- scheelite-type strontium molybdate (space group I4_1/a, no. 88), applied [001]–[110] shear of +1.5%: r2SCAN+rVV10 energy relative to the unstrained cell 0.383 meV/atom, shear stress 0.569 GPa
- hexagonal BaPtCd (space group P-6m2, no. 187): WC density of states within about 0.2 eV of the Fermi level 0.362 states/eV per atom, mean Fermi velocity 5.651 10⁵ m/s
- rhombohedral LiSbS2 (space group R-3m, no. 166), ε = +2% along [11-20], all other strain components zero: PET-OMat-S+D3(BJ) (machine-learned potential) energy relative to the unstrained cell 2.304 meV/atom, uniaxial stress, positive in tension 1.880 GPa
- orthorhombic tin monoxide (SnO) (space group Cmce, no. 64), initial structure: Cmce, variant 1: r2SCAN+rVV10 volume 17.6 Å³/atom; vs lab value: SnO (P4/nmm): volume 17.48 Å³/atom (diffraction)
- double perovskite MgLa2ZrO6: DFT (PBEsol) volume 13.1 Å³/atom
- tetragonal Sn2CO2 (space group I-4m2, no. 119): PBE+D3(BJ) (remark: doubtful: the gap is so narrow that the bands may be crossed or inverted) calculated band gap 0.14 eV
- hexagonal TiMoN2 (space group P-6m2, no. 187): LAK density of states within about 0.2 eV of the Fermi level 0.569 states/eV per atom, mean Fermi velocity 2.446 10⁵ m/s
- tetragonal Hg6S5Se (space group P-4m2, no. 115): Stillinger-Weber (force field) shear modulus (Hill average) 23.14 GPa, Young's modulus (Hill average) 62.08 GPa, elastic constant C11 99.19 GPa, elastic constant C12 43.04 GPa, elastic constant C13 53.68 GPa, elastic constant C33 88.23 GPa
- trigonal ordered ZnS0.5Se0.5 (space group P3m1, no. 156), under biaxial strain of +3% in the (11-20) plane, other dimensions fixed: DFT (PBEsol) mean electron mass 0.12 m_e
- orthorhombic ordered CdSe0.5S0.5 (space group Pmn2_1, no. 31), +1.5% (001) biaxial strain: HSE06@PBE calculated band gap 1.46 eV
- hexagonal ordered Sn0.5Si0.5C (space group P6_3mc, no. 186): DFT (PBE) elastic constant C13 54.09 GPa, elastic constant C33 396.7 GPa, elastic constant C44 92.09 GPa
- cubic strontium titanate (space group Pm-3m, no. 221), +3% axial strain in the [001] direction: DFT (PBEsol) (remark: without LO-TO splitting) top optical phonon 536 cm-1; vs lab value: unstrained SrTiO3 (cubic perovskite, Pm-3m): highest zone-centre phonon 544 cm⁻¹ (single crystal, 300 K, infrared ellipsometry)
- SrPt2As2 (space group P4/nmm), +0.75% uniaxial strain along [100]: DFT (PBE) (remark: doubtful: the k-mesh, or the interpolation on it, may be too coarse) density of states within about 0.2 eV of the Fermi level 0.621 states/eV per atom
- AlGa2P3 (space group I-4m2), +3% biaxial strain in the (001) plane, other dimensions held: GFN1-xTB (tight binding) energy relative to the unstrained cell 17.99 meV/atom, mean in-plane stress, positive in tension 4.057 GPa
- dhcp aluminum (space group P6_3/mmc, no. 194): r2SCAN meta-GGA volume 15.9 Å³/atom; vs lab value: Al (Fm-3m): volume 16.60 Å³/atom (diffraction)
- WS3 (space group P4/ncc): MACE-MPA-0 (machine-learned potential) (remark: doubtful: it includes the strain energy of another functional's geometry) energy of formation -0.15 eV/atom
- tetragonal In2GaP3 (space group I-4m2, no. 119): HSE06@PBE calculated smallest direct gap 1.575 eV
- tetragonal V2Se5 (space group I4/mmm, no. 139): DFT (PBE) density of states within about 0.2 eV of the Fermi level 0.744 states/eV per atom
- monoclinic ZrTi2O6 (space group C2, no. 5): r2SCAN meta-GGA (remark: doubtful: it includes the strain energy of another functional's geometry) energy of formation -3.29 eV/atom
- ZnV2O6 (space group C2), at 15 GPa: DFT (PBEsol) density 4.975 g/cm³, mean distance to the nearest neighbour 1.725 Å, shortest distance from Zn to its first shell of neighbours 1.890 Å, longest distance from Zn to its first shell of neighbours 2.147 Å, change in volume -26.16 %; vs lab value: ZnV2O6 (C2) at ambient pressure: density 4.38 g/cm³ (single crystal, X-ray density)
- orthorhombic Sr3Al2Sn2 (space group Immm, no. 71): DFT (PBEsol) volume 30.9 Å³/atom; vs lab value: volume 31.21 Å³/atom (diffraction)
- orthorhombic Ba2SrTi3O9 (space group Cmmm, no. 65), +1% (001) biaxial strain: r2SCAN meta-GGA volume 12.7 Å³/atom
- orthorhombic BaTiO2S (space group Pmm2, no. 25), -0.8% (010) biaxial strain: DFT (PBEsol) lowest optical phonon at the zone centre (negative if imaginary) -68.13 cm⁻¹
- orthorhombic CoPt2Ni (space group Pmm2, no. 25): r2SCAN meta-GGA calculated band gap 0.00 eV